GFN1-xTB (tight binding) run on WS2 (space group P63/mmc), biaxial ε_∥ = +0.5%, (0001) plane finished: volume = 17 Å³/atom; vs experiment: unstrained WS2 (P63/mmc): volume = 17.68 Å³/atom (diffraction)
PET-MAD-S 1.6 (machine-learned potential) run on PbH2 (space group P42/mnm), pressurized to 16 GPa (remark: doubtful: it relaxed to a cell whose proportions differ from the given one's by over 8%) finished: volume = 12 Å³/atom
LDA run on tetragonal perovskite TiBaO3, biaxial ε_∥ = +0.8%, (110) plane finished: volume = 12 Å³/atom; vs experiment: unstrained TiBaO3 (P4mm): volume = 12.86 Å³/atom (diffraction)
r²SCAN run on cubic Laves phase Au2Na, biaxial ε_∥ = -1.5%, (001) plane finished: volume = 20 Å³/atom; vs experiment: unstrained Au2Na (Fd-3m): volume = 20.16 Å³/atom (diffraction)
rev-vdW-DF2 run on AlBN2 (space group P-6m2) finished: volume = 11 Å³/atom
PBEsol run on chalcopyrite AlLiTe2 finished: volume = 29 Å³/atom
PBEsol+D3(BJ) run on zinc-blende GaSb (space group F-43m) finished: volume = 28 Å³/atom
PBE run on Ta2YLuO8 (space group P2) finished: volume = 13 Å³/atom
PBEsol run on MoAs2 (space group Pa-3) finished: volume = 20 Å³/atom; vs experiment: MoAs2 (C2): volume = 16.77 Å³/atom (diffraction)
SevenNet-l3i5 (machine-learned potential) run on MnTiCa2O6 (space group P4/mmm), pressurized to 12 GPa (remark: not the ground state) finished: volume = 11 Å³/atom
MACE-MPA-0 (machine-learned potential) run on B2 CoBe finished: volume = 9 Å³/atom; vs experiment: volume = 8.85 Å³/atom (diffraction)
PBE run on Zr2CN (space group P4/mmm), biaxial ε_∥ = +3%, (100) plane finished: volume = 13 Å³/atom
r²SCAN run on Mg2HgZnO4 (space group P4/mmm) finished: volume = 11 Å³/atom
LDA run on SnCu3 (space group Pmmn) finished: volume = 13 Å³/atom; vs experiment: volume = 14.05 Å³/atom (diffraction)
PET-OMat-S (machine-learned potential) run on AlB3N4 (space group P-4m2), biaxial ε_∥ = +3%, (110) plane finished: volume = 7 Å³/atom
r2SCAN+rVV10 run on As (space group Pm-3m) finished: volume = 20 Å³/atom; vs experiment: As (R-3m): volume = 21.33 Å³/atom (78 K, diffraction)
r2SCAN+D3(BJ) run on Sc5SbSe2Te7 (space group P3m1) finished: volume = 29 Å³/atom
PET-MAD-S 1.6 (machine-learned potential) run on Hf5CN4 (space group C2/m), -0.5% strain applied along the [010] axis finished: volume = 12 Å³/atom
PBEsol run on Cd2PbTe3 (space group Imm2) finished: volume = 38 Å³/atom
Stillinger-Weber (force field) run on Hg2Zn2Se2TeS (space group P3m1) finished: volume = 26 Å³/atom
r²SCAN run on Co4AlLiSe8 (space group F-43m) finished: volume = 19 Å³/atom
MACE-MPA-0 (machine-learned potential) run on NbTaSrLi2O7 (space group P4/nmm) finished: volume = 12 Å³/atom
PET-OMat-S (machine-learned potential) run on CoP (space group Fm-3m) finished: volume = 12 Å³/atom; vs experiment: CoP (Pnma): volume = 11.66 Å³/atom (diffraction)
MACE-MPA-0 (machine-learned potential) run on InAlPBi (space group R3m), biaxial ε_∥ = -4.5%, (0001) plane finished: volume = 28 Å³/atom